DFT results

1. Dy2RuCd2 [I4/mmm]: r²SCAN shear modulus μ 33 GPa, modulus of elasticity in tension 87 GPa
2. ordered Cd0.5Zn0.5Te0.75Se0.25 [C2]: HSE06+D3 theoretical Eg^dir 1.86 eV, bandgap calculated with spin–orbit coupling (SOC) 1.62 eV, density 5.88 g/cm³, energy relative to competing phases 22 meV atom⁻¹
3. ZnSnAsP [I2_12_12_1], H in an interstitial position: r2SCAN, against HSE06's band edges donor energy level below the bottom of the conduction band 0.17 eV, ionization energy of the deepest defect level, measured from the nearer band edge 0.17 eV, acceptor ionization energy 0.97 eV, ΔE_form(H_i, q = +1) at the VBM 0.85 eV
4. TbPd5Ge [P4/mmm]: r²SCAN density 10.80 g/cm³, energy relative to competing phases -22 meV atom⁻¹, N(EF) 0.14 per eV per atom
5. cementite-type Co3C: r²SCAN V/N 9.0 Å³/atom
6. ZnInPS [R3m], gap: HSE06, wavelength: 589, thickness: 500: r2SCAN with independent particles and HSE06's gap polarization anisotropy of the absorption onset 0.41 eV, α(589 nm) 1.50 per μm, theoretical maximum solar cell efficiency for a film 500 nm thick 23.3 %, independent-particle electronic dielectric constant 6.95
7. Y7SbS5 [Cmcm]: r2SCAN+rVV10 V/N 22.8 Å³/atom
8. Ba2TaNb4O9 [P4/mmm]: r²SCAN shear modulus μ 117 GPa, modulus of elasticity in tension 293 GPa
9. HgWO4 [C2/c]: r2SCAN+rVV10 V/N 13.3 Å³/atom [expt.: volume 13.47 Å³/atom (295 K, diffraction)]
10. kesterite Cu2ZnSiTe4: r2SCAN+rVV10 density 5.80 g/cm³, energy relative to competing phases 8 meV atom⁻¹, cohesive energy of the solid 3.31 eV per atom [expt.: Cu2ZnSiTe4 (stannite, I-42m): density 5.77 g/cm³ (300 K, X-ray)]
11. PbZrO4 [I41/a]: HSE theoretical Eg^dir 2.97 eV, bandgap calculated with spin–orbit coupling (SOC) 3.00 eV
12. ordered Mg0.8Cd0.2S [I-4m2]: HSE theoretical energy gap 3.74 eV